{"compound": "Na3AsS4", "space_group": "Pmn21, orthorhombic", "method": "revTPSS", "remark": "doubtful: it includes the strain energy of another functional's geometry", "formation energy [eV per atom]": -0.77}
{"compound": "Sn2NbTe2S2Se2", "space_group": "Cm, monoclinic", "method": "r2SCAN+D3(BJ)", "formation energy [eV per atom]": -0.51}
{"compound": "YNiAl3", "space_group": "Pnma", "method": "PBEsol", "formation energy [eV per atom]": -0.61, "expt.": "formation enthalpy -299 kJ/mol (high-temperature direct synthesis calorimetry)"}
{"compound": "Hf3TiBr10I2", "space_group": "Cm", "method": "r2SCAN+D3(BJ)", "formation energy [eV per atom]": -1.65}
{"compound": "PdPtHfMg", "space_group": "F-43m, cubic", "method": "r2SCAN+SOC", "remark": "doubtful: it includes the strain energy of another functional's geometry", "formation energy [eV per atom]": -0.91}
{"compound": "BaSbAsP", "space_group": "C2", "method": "WC", "remark": "doubtful: it includes the strain energy of another functional's geometry", "formation energy [eV per atom]": -0.60}
{"compound": "PbGeSi14C4", "space_group": "P1", "method": "LDA", "remark": "doubtful: it includes the strain energy of another functional's geometry", "formation energy [eV per atom]": 0.31}
{"compound": "perovskite YLaO3", "method": "LDA", "remark": "doubtful: it includes the strain energy of another functional's geometry", "formation energy [eV per atom]": -3.87}
{"compound": "MoSi7C8", "space_group": "P3m1", "method": "BEEF-vdW", "formation energy [eV per atom]": -0.15}
{"compound": "Pt2TaS2Se4", "space_group": "Cm, monoclinic", "method": "r2SCAN+D3(BJ)", "formation energy [eV per atom]": -0.61}
{"compound": "BaV2O6", "space_group": "C222", "method": "vdW-DF2", "formation energy [eV per atom]": -3.01, "expt.": "formation enthalpy -2282 kJ/mol (298 K)"}
{"compound": "CuI2Cl", "space_group": "P21/m, monoclinic", "method": "SevenNet-l3i5 (machine-learned potential)", "formation energy [eV per atom]": -0.30}
{"compound": "WMoNb2V4Te16", "space_group": "Amm2, orthorhombic", "method": "HSE06", "remark": "doubtful: it includes the strain energy of another functional's geometry", "formation energy [eV per atom]": -0.41}
{"compound": "Ga2Al6As6BiSb", "space_group": "Cm, monoclinic", "method": "PBEsol", "formation energy [eV per atom]": -0.25}
{"compound": "Ni2InSn2", "space_group": "Pmmn", "method": "PBEsol", "formation energy [eV per atom]": -0.18}
{"compound": "In2ZrHf3Mg2", "space_group": "Fmmm, orthorhombic", "method": "r2SCAN+SOC", "remark": "doubtful: it includes the strain energy of another functional's geometry", "formation energy [eV per atom]": -0.14}